Computed values

- SrAlSiH, thin film exposing the (11-20) face, around 8 Å in thickness: HISS theoretical minimum direct band gap 1.376 eV
- In3Ga2As3Sb2 (0 1 0) surface (space group Imm2), 8.7 Å thick film: r2SCAN theoretical minimum direct band gap 0.579 eV
- Zn4SSe2Te (11-20) surface (space group R3m), 4.0 Å thick film: rev-vdW-DF2 theoretical minimum direct band gap 2.390 eV
- Cs2TeCl4Br2 (1 0 0) surface (space group I4/mmm), 11.3 Å thick film: LDA theoretical minimum direct band gap 2.523 eV
- GaSeF (space group Pnnm): MS-B86bl theoretical minimum direct band gap 3.087 eV
- RaAg2SiSe4 (1 0 0) surface (space group I222), 10.3 Å thick film: r2SCAN (remark: doubtful: the cells may differ in a second way, such as a distortion that only some of them made, so their differences needn't come from the stated change) theoretical minimum direct band gap 1.109 eV
- Sc2In2GaN5 (1 1 0) surface (space group C2/m), 12.1 Å thick film: HSE06 theoretical minimum direct band gap 1.589 eV
- CdHg4Se2Te3 (1 0 0) surface (space group I-4m2), 6.8 Å thick film: HSE06 theoretical minimum direct band gap 1.142 eV
- YScO3 (10-11) surface (space group R-3), 9.1 Å thick film: HSE06 theoretical minimum direct band gap 4.272 eV
- La2WN4 (0 1 0) surface (space group Fddd), 5.3 Å thick film: HSE06 theoretical minimum direct band gap 2.369 eV
- Cd4ZnS4Te (space group Imm2), (100) surface, 8.3 Å film: HSE03 theoretical minimum direct band gap 1.609 eV
- CaOCl (space group C2/m): HSE06+D3 theoretical minimum direct band gap 5.424 eV, hole conductivity effective mass (directional harmonic mean) 2.290 m₀
- BiIn2GaS6 (0 1 0) surface (space group P2_1/m), 7.6 Å thick film: HISS+SOC theoretical minimum direct band gap 2.974 eV
- ordered GaP0.4Sb0.6 (11-20) surface (space group R3m), 6.2 Å thick film: HSE06 theoretical minimum direct band gap 0.903 eV [observed: GaP0.4Sb0.6 (alloy, zinc blende, F-43m): band gap = 1.04 eV (film, 300 K, spectroscopic ellipsometry)]
- LiSnBr3 (space group P2_1/m): HSE06 theoretical minimum direct band gap 3.520 eV
- TiSiC2 (space group Pmc2_1): TASK theoretical minimum direct band gap 1.297 eV
- Ba2MgO3 (0 0 1) surface (space group C2/c), 6.2 Å thick film: HSE06 theoretical minimum direct band gap 3.635 eV
- Sb2SSe2 (space group R3m), free-standing 2D crystal, 1 layer thick: HSE06+D3 theoretical minimum direct band gap 1.410 eV, hole conductivity effective mass (directional harmonic mean) 0.633 m₀ [observed: Sb2SSe2 (alloy, Pnma): band gap = 1.25 eV (nanostructure, optical absorption)]
- Ga4AlAs4Sb (space group R3m), (11-20) surface, 8.1 Å film: HSE06 theoretical minimum direct band gap 1.869 eV
- Y2GeCl2 (space group R-3m): r²SCAN+D3(BJ) theoretical minimum direct band gap 0.787 eV
- ordered In0.5Ga0.5Te (space group P3m1): rev-vdW-DF2 (remark: doubtful: the gap is so narrow that the bands may be crossed or inverted) theoretical minimum direct band gap 0.066 eV
- Sc2Se3 (space group R-3m), free-standing 2D crystal, 2-layer: vdW-DF theoretical minimum direct band gap 1.970 eV [observed: bulk Sc2Se3 (Fddd): band gap = 2.13 eV]
- α-CuAlBr4 (space group P-42c), (101) surface, 15.0 Å film: HSE12 theoretical minimum direct band gap 4.667 eV [observed: bulk CuAlBr4 (P-42c): optical gap = 4.39 eV (powder, diffuse reflectance onset)]
- GaPbIO6 (11-20) surface (space group P312), 10.3 Å thick film: HSEsol theoretical minimum direct band gap 3.559 eV
- beta-B2O3 (0 1 0) surface (space group Cmc2_1), 4.6 Å thick film: r2SCAN theoretical minimum direct band gap 7.173 eV
- HgPtCl6 (space group C2/m), free-standing 2D crystal, 1 layer thick: vdW-DF2 theoretical minimum direct band gap 1.202 eV
- ordered In0.5Ga0.5As (0 1 0) surface (space group Pmc2_1), 14.4 Å thick film: HSE06 theoretical minimum direct band gap 1.141 eV [observed: bulk In0.5Ga0.5As (alloy, F-43m): band gap = 0.75 eV]
- ScSbSe3 (space group P2_1/m), free-standing 2D crystal, 1 layer thick: HSE06+D3 theoretical minimum direct band gap 1.711 eV
- Al2Si2P3Br3 (space group P31m): HSE06+D3 theoretical minimum direct band gap 3.213 eV
- Na5HCl4 (1 0 0) surface (space group I4/mmm), 5.9 Å thick film: HSE06 theoretical minimum direct band gap 4.274 eV
- TiS3 (space group Cmcm), free-standing 2D crystal, 1 layer thick: HSE06+D3 theoretical minimum direct band gap 1.099 eV, hole conductivity effective mass (directional harmonic mean) 0.429 m₀ [observed: bulk TiS3 (P21/m): band gap = 1.3 eV]
- PbCdSnS3 (space group P3m1), (11-20) surface, 4.0 Å film: sX-LDA theoretical minimum direct band gap 2.353 eV